1. ZrTaN₂ (#12), (010) surface plane, slab thickness = 4.6 Å: LDA (remark: doubtful: it includes the strain energy of another functional's geometry) surface energy per unit area 2.96 J/m2
2. BiSbSeTe₂ (#160), 2D slab, 2-layer-thick film: PBE+D3(BJ) calculated minimum direct energy gap 0.490 eV
3. RuCoNiAl (#216): PBEsol mean atomic volume 11.8 Å³ per atom
4. ordered Mg₀.₅Zn₀.₅F₂ (#65), biaxial ε_∥ = -2% on (001) ≡ {001}_tet: PBE a-axis lattice constant 6.568 Å, b 6.591 Å, lattice parameter c 3.186 Å
5. L12 PdAu3 (Pm-3m): PBE N(E) within ~0.4 eV of E_F 0.392 states/eV per atom
6. ordered Ga₁.₅Al₀.₅AsBi (#8), (010) surface plane, slab thickness = 6.5 Å: PBE mean nearest-neighbor separation 2.564 Å, height difference between the highest and lowest nuclei in the film 5.047 Å, smallest interatomic separation 2.466 Å
7. CdTeMoO₆ (#113), 2D slab, 2-layer-thick film: PBE+D3(BJ) conduction-band effective mass 1.11 m_e
8. SrHfNi₂Sb₂ (#160), neutral point defect Sb(Hf), relative to the pure elements, supercell of 24 atoms: PBE (remark: doubtful: it includes the strain energy of another functional's geometry) E_f 2.81 eV
9. ThB₆ (#221): r²SCAN a-axis lattice constant 4.109 Å; vs measured: a = 4.112 Å (cubic)
10. CoNi₂Si₆ (#71): PW91 (remark: doubtful: it includes the strain energy of another functional's geometry) enthalpy of formation -0.38 eV/atom
11. 3R-MoSe2 (R3m), sheet, 3 layers: HSE06@PBE (remark: doubtful) EA 3.60 eV
12. PtAuSn₆Ge₂ (#1): PBE (remark: doubtful: it includes the strain energy of another functional's geometry) enthalpy of formation -0.10 eV/atom
13. ZrSnGe₂O₈ (#21): r²SCAN hole conductivity effective mass (directional harmonic mean) 3.363 m_e
14. WMoGeSi3 (P4mm), (110) surface, 9.1 Å film: PET-MAD-S 1.6 (machine-learned potential) surface energy per unit area 2.01 J/m2
15. bcc W, (110) surface plane, slab thickness = 6.8 Å: optB88-vdW work function 5.04 eV; vs measured: work function 5.25 eV (bcc, single crystal, (110) face, field emission retarding potential)
16. alpha-SnO, 2D slab, 3-layer-thick film: optB88-vdW calculated VBM–CBM gap 0.97 eV; vs measured: SnO (P4/nmm): optical gap 4.2 eV (nanostructure, 1 layer, electron energy-loss onset)
17. GaP (#166), (0001) surface plane, slab thickness = 19.3 Å: PBE work function 4.54 eV; vs measured: GaP (F-43m): work function 4.7 eV
18. Zr₃VC₄ (#221), point defect Ta(V), 1 in every 4 substituted: TPSS (remark: doubtful: it includes the strain energy of another functional's geometry) energy of substitution -1.59 eV
19. Cs₂TiPCl (#187), (112̄0) surface plane, slab thickness = 4.3 Å: PBEsol EA 2.35 eV
20. WMo₂ (#139), (001) surface plane, slab thickness = 4.7 Å: PBEsol work function 4.16 eV
21. β-GaSe, 2D slab, 2-layer-thick film: PBE+D3(BJ) hole conductivity effective mass (directional harmonic mean) 2.073 m_e
22. HfPtS2Te2 (Pm), sheet, 2 layers: r2SCAN+rVV10 (remark: doubtful) work function 5.50 eV
23. rutile SnO₂ (#136), (100) surface plane, slab thickness = 4.8 Å: LDA (remark: doubtful: it includes the strain energy of another functional's geometry) surface energy per unit area 1.52 J/m2
24. CdHfCl₆ (#146): MACE-MPA-0+D3(BJ) (machine-learned potential) enthalpy of formation -1.78 eV/atom